{"formula": "LiNbO3", "sg": "P4mm", "expt.": "LiNbO3 (R3c): volume 10.62 Å³/atom (diffraction)", "xc": "MACE-MPA-0 (machine-learned potential)", "volume [Å³/atom]": 13.4}